Calculated properties

compound & symmetry & method & theoretical VBM–CBM gap [eV] & lab value \\
\hline
K$_4$Ra$_2$SnAs$_4$ & Cc & HSE & 1.1 & - \\
Tl$_2$ThCl$_6$ & P2$_1$/c & HSE & 5.2 & - \\
Mg2PN3 & Cmc21 & GGA-PBE & 3.5 & band gap 5.0 eV (powder, diffuse reflectance) \\
K4Fe3F12 & R-3m & HSE & 2.3 & - \\
Li2SrCaF6 & P21/m & HSE & 10.1 & - \\
K$_2$Sr(CO$_3$)$_2$ & R$\bar{3}$m & HSE & 5.8 & - \\
BiNaRb2F6 & Fm-3m, no. 225 & HSE & 6.4 & - \\
LuAlN$_2$ & R$\bar{3}$m & HSEsol & 1.6 & - \\